First-principles data

Q: What does MACE-MPA-0 (machine-learned potential) give for cubic Ta2CrFe [#225]?
A: The volume is 14.5 Å³/atom.

Q: What does LDA give for hexagonal Mn4GaC2As [#187]?
A: The magnetic moment is 0.63 μB/atom.

Q: What does GLLB-SC give for triclinic CaBaP2Te3Se3 [#1]?
A: The electron effective mass is 0.73 m_e.

Q: What does SevenNet-l3i5 (machine-learned potential) give for Sc3Ga2N5 [I-4m2]?
A: The shear modulus (Hill average) is 56.15 GPa, the Young's modulus (Hill average) is 150.4 GPa, the elastic constant C11 is 257.1 GPa, the elastic constant C12 is 74.98 GPa, the elastic constant C13 is 132.1 GPa and the elastic constant C33 is 214.3 GPa.

Task: estimate the LDA result for rhombohedral TaNb2WC4 [#160].
Answer: volume 10.8 Å³/atom

Task: estimate the PBEsol+D3(BJ) result for triclinic C10H4Cl5NO2S [#2] (-3% uniaxial strain along [001]).
Answer: calculated band gap 2.09 eV

Task: estimate the HSE result for tetragonal ordered Cu4Sn0.5Ge0.5 [#89] (+0.5% uniaxial strain along [110]).
Answer: density of states within about 0.2 eV of the Fermi level 0.170 states/eV per atom, energy relative to the unstrained cell 0.110 meV/atom and uniaxial stress, positive in tension 0.555 GPa

Task: estimate the TPSS result for tetragonal Fe6IrPtAl8 [#139] (remark: doubtful).
Answer: magnetic moment 0.16 μB/atom

Task: estimate the HSE result for tetragonal CrPt2Cd [#123].
Answer: density of states within about 0.4 eV of the Fermi level 0.507 states/eV per atom and largest spin moment on one atom 3.392 μB

Q: What does r²SCAN+rVV10 give for Bi2Te3-type indium(III) telluride?
A: The density of states within about 0.2 eV of the Fermi level is 0.229 states/eV per atom.

Task: estimate the PET-OMat-S (machine-learned potential) result for orthorhombic Ca2SbPO6 [#63] (remark: without LO-TO splitting).
Answer: highest zone-center phonon 1059 cm-1

Q: What does r²SCAN give for rhombohedral Ga4In3P5As2 [#160] (+3% biaxial strain in the (0001) plane)?
A: The lattice constant a is 4.153 Å, the lattice constant c is 68.50 Å, the density is 4.517 g/cm³, the mean distance to the nearest neighbour is 2.446 Å, the shortest distance from P to its first shell of neighbours is 2.357 Å and the longest distance from P to its first shell of neighbours is 2.560 Å.

Q: What does r²SCAN-L give for Cu7Tl [Fm-3m]?
A: The calculated band gap is 0.00 eV.

Q: What does LDA give for TaCo [Pm-3m] (-3% biaxial strain in the (001) plane) (remark: not the ground state; doubtful)?
A: The energy relative to the unstrained cell is -11.37 meV/atom and the mean in-plane stress, positive in tension is 5.065 GPa.

Q: What does LDA give for FeNi4Cu2 [C2/m] (remark: doubtful: it includes the strain energy of another functional's geometry)?
A: The formation energy is 0.03 eV/atom.

Task: estimate the r²SCAN result for tetragonal YUO4 [#141].
Answer: magnetic moment 0.17 μB/atom

Task: estimate the r²SCAN result for SrHfO3 [Cmcm] (-2% uniaxial strain along [100]).
Answer: calculated smallest direct gap 3.860 eV
Experimentally, SrHfO3 (Pnma) has a band gap of 6.1 eV (film, spectroscopic ellipsometry).

Task: estimate the GGA-PBEsol result for trigonal SrLaPt2P2 [#164].
Answer: density of states within about 0.2 eV of the Fermi level 0.222 states/eV per atom, shear modulus (Hill average) 47.51 GPa, Young's modulus (Hill average) 124.2 GPa, elastic constant C11 210.3 GPa, elastic constant C12 116.5 GPa and elastic constant C13 56.95 GPa

Q: What does TASK give for Zr3Pt2NiSi3 [Imm2] (remark: doubtful)?
A: The hole mass (harmonic mean over directions) is 0.687 m_e.

Task: estimate the r²SCAN+D3(BJ) result for monoclinic C6H4BCl3N2Se [#12] (at 6 GPa).
Answer: hole mass (harmonic mean over directions) 1.378 m_e

Q: What does AM05 give for rock-salt HgO [Fm-3m] (at 16 GPa)?
A: The volume is 13.0 Å³/atom.
Experiment gives HgO (Imm2) at ambient pressure a volume of 16.13 Å³/atom (diffraction).

Q: What does GGA-PBEsol give for monoclinic HfV2N3 [#11] (on the lattice of HfTi2N3)?
A: The density of states within about 0.4 eV of the Fermi level is 0.561 states/eV per atom, the shear modulus (Hill average) is 95.10 GPa, the Young's modulus (Hill average) is 249.4 GPa, the Poisson's ratio (Hill average) is 0.311, the longitudinal speed of sound in a polycrystal is 6.255 km/s and the transverse speed of sound in a polycrystal is 3.274 km/s.

Q: What does r²SCAN give for WTiCrC3 [P3m1]?
A: The calculated band gap is 0.00 eV.

Task: estimate the AM05 result for CaIn2Sb [P4/mmm] (at 4.5 GPa) (remark: doubtful).
Answer: mean Fermi velocity 7.862 10⁵ m/s